CdSrBaP2 [No. 36] (on the lattice of BaSrZnP2) was studied in PBEsol+D3(BJ), where its calculated direct gap Eg,dir equals 0.855 eV.
In experiments on unstrained Al4SiC4 (hexagonal wurtzite-type Al4SiC4, P63mc), the smallest direct gap is 3.2 eV (phase modulated spectroscopic ellipsometry). Within DFT-PBEsol, Al4SiC4 [P63mc] (+1% uniaxial strain along [0001]) is found to have a calculated direct gap Eg,dir of 1.693 eV.
Zr3Pb2O8 [No. 12] (+1.5% biaxial strain in the (010) plane, other dimensions held) was studied in optPBE-vdW, where its calculated direct gap Eg,dir equals 3.476 eV.
In experiments on unstrained Ga2O3 (β, C2/m), the smallest direct gap is 4.9 eV (ARPES). Within EV93, Ga2O3 [Pnma] (+1.5% uniaxial strain along [100]) is found to have a calculated direct gap Eg,dir of 2.079 eV.